Simulation summary

Q: What does PET-OMat-S (machine-learned potential) give for CsRbB2C14 (space group Imm2)?
A: The volume is 14.6 Å³/atom.

Q: What does SevenNet-l3i5 (machine-learned potential) give for Sn2Se3S (space group R-3m)?
A: The volume is 27.5 Å³/atom.

Q: What does DFT-PBEsol give for PtNi2Al3 (space group Cmmm)?
A: The volume is 12.7 Å³/atom.

Task: estimate the GFN1-xTB (tight binding) result for Co4IrPtNi2Si8 (space group Cm).
Answer: volume 13.6 Å³/atom

Task: estimate the DFT-PBEsol result for NiTeSe (space group P3m1).
Answer: volume 19.3 Å³/atom

Q: What does DFT-PBE give for Be3La2As2P2 (space group Amm2)?
A: The volume is 23.3 Å³/atom.

Q: What does WC give for GaN?
A: The volume is 11.8 Å³/atom.
Experimentally, GaN (P63mc) has a volume of 11.52 Å³/atom (diffraction).

Q: What does DFT (LDA) give for spinel MgIn2O4 (space group Fd-3m)?
A: The volume is 12.4 Å³/atom.

Q: What does PET-OMat-S (machine-learned potential) give for CuGaTe2 (space group R-3m)?
A: The volume is 23.0 Å³/atom.

Q: What does DFT-PBEsol give for Ca3Hg2 (space group P4/mbm)?
A: The volume is 29.2 Å³/atom.

Task: estimate the SevenNet-0 (machine-learned potential) result for vacancy-ordered double perovskite Rb2HfCl6 (space group Fm-3m).
Answer: volume 31.3 Å³/atom

Task: estimate the MACE-MPA-0 (machine-learned potential) result for NbWCr2N2 (space group P4/nmm).
Answer: volume 11.0 Å³/atom